{"compound": "triclinic Cs₃CuF₆", "space_group": "P-1, triclinic", "method": "HSE", "lattice constant a [Å]": 6.550, "lattice constant b [Å]": 6.563, "lattice constant c [Å]": 6.701, "density [g/cm³]": 4.579, "mean distance to the nearest neighbour [Å]": 2.232, "shortest distance from Cs to its first shell of neighbours [Å]": 2.857}
{"compound": "rhombohedral BaSrPdGa", "space_group": "R3m, rhombohedral", "system": "at a pressure of 2 GPa", "method": "r²SCAN", "lattice constant a [Å]": 4.402, "lattice constant c [Å]": 24.01, "density [g/cm³]": 4.958, "mean distance to the nearest neighbour [Å]": 2.918, "shortest distance from Ga to its first shell of neighbours [Å]": 2.542, "longest distance from Ga to its first shell of neighbours [Å]": 2.542}
{"compound": "tetragonal Zr₂Ti₂BiSb", "space_group": "I4mm, tetragonal", "method": "r²SCAN", "lattice constant a [Å]": 4.011, "lattice constant c [Å]": 15.79, "density [g/cm³]": 7.959, "mean distance to the nearest neighbour [Å]": 2.884}
{"compound": "rhombohedral ordered In₀.₄Ga₀.₆As₀.₄Sb₀.₆", "space_group": "R3m, rhombohedral", "system": "+1% biaxial strain parallel to (10-10)", "method": "r²SCAN", "lattice constant a [Å]": 4.319, "lattice constant c [Å]": 53.74, "density [g/cm³]": 5.428, "mean distance to the nearest neighbour [Å]": 2.612, "shortest distance from Sb to its first shell of neighbours [Å]": 2.654, "longest distance from Sb to its first shell of neighbours [Å]": 2.855}
{"compound": "trigonal PbSn₂Se₃", "space_group": "P-3m1, trigonal", "method": "GGA-PBEsol", "lattice constant a [Å]": 4.243, "lattice constant c [Å]": 10.40, "density [g/cm³]": 6.980, "mean distance to the nearest neighbour [Å]": 2.989}
{"compound": "tetragonal NbW₄", "space_group": "I4/mmm, tetragonal", "method": "r²SCAN", "lattice constant a [Å]": 3.187, "lattice constant c [Å]": 16.01, "density [g/cm³]": 16.91, "mean distance to the nearest neighbour [Å]": 2.747}
{"compound": "Al2PAs", "space_group": "P3m1", "method": "r²SCAN", "lattice constant a [Å]": 3.932, "lattice constant c [Å]": 6.466, "density [g/cm³]": 3.066, "mean distance to the nearest neighbour [Å]": 2.395, "shortest distance from P to its first shell of neighbours [Å]": 2.379, "longest distance from P to its first shell of neighbours [Å]": 2.394}
{"compound": "rhombohedral Ni₆In₅Sn", "space_group": "R32, rhombohedral", "method": "r²SCAN", "lattice constant a [Å]": 6.884, "lattice constant c [Å]": 15.14, "density [g/cm³]": 8.379, "mean distance to the nearest neighbour [Å]": 2.559, "shortest distance from Sn to its first shell of neighbours [Å]": 2.583, "longest distance from Sn to its first shell of neighbours [Å]": 2.583}
{"compound": "triclinic TeSe₃O", "space_group": "P1, triclinic", "method": "HSE", "lattice constant a [Å]": 4.509, "lattice constant b [Å]": 6.480, "lattice constant c [Å]": 10.45, "density [g/cm³]": 4.295, "mean distance to the nearest neighbour [Å]": 2.162, "shortest distance from Te to its first shell of neighbours [Å]": 1.825}
{"compound": "orthorhombic PdSe₂", "space_group": "Pbca, orthorhombic", "system": "ε_[100] = +1%, uniaxial", "method": "GGA-PBEsol", "lattice constant a [Å]": 6.133, "lattice constant b [Å]": 6.211, "lattice constant c [Å]": 6.117, "density [g/cm³]": 7.536, "mean distance to the nearest neighbour [Å]": 2.486, "shortest distance from Pd to its first shell of neighbours [Å]": 2.561, "expt.": "PdSe2 (Pbca): a = 5.72, b = 5.8, c = 7.67 Å (diffraction, on the paper's own axes); unstrained PdSe2 (distorted pyrite-type orthorhombic, Pbca): density = 6.77 g/cm³"}
{"compound": "wolframite InTaO₄", "space_group": "P2/c, monoclinic", "system": "+0.5% biaxial strain parallel to (001)", "method": "HSE", "lattice constant a [Å]": 4.861, "lattice constant b [Å]": 5.827, "lattice constant c [Å]": 5.141, "density [g/cm³]": 8.207, "mean distance to the nearest neighbour [Å]": 1.961, "shortest distance from In to its first shell of neighbours [Å]": 2.134, "expt.": "InTaO4 (P2/c): a = 4.829, b = 5.779, c = 5.159 Å (powder XRD, on the paper's own axes)"}
{"compound": "trigonal ordered Sr₀.₅Ca₀.₅AuGa", "space_group": "P-3m1, trigonal", "system": "ε_[1-100] = -1.5%, uniaxial", "method": "r²SCAN", "lattice constant a [Å]": 4.527, "lattice constant c [Å]": 7.725, "density [g/cm³]": 7.932, "mean distance to the nearest neighbour [Å]": 2.817, "shortest distance from Au to its first shell of neighbours [Å]": 2.607, "longest distance from Au to its first shell of neighbours [Å]": 2.636}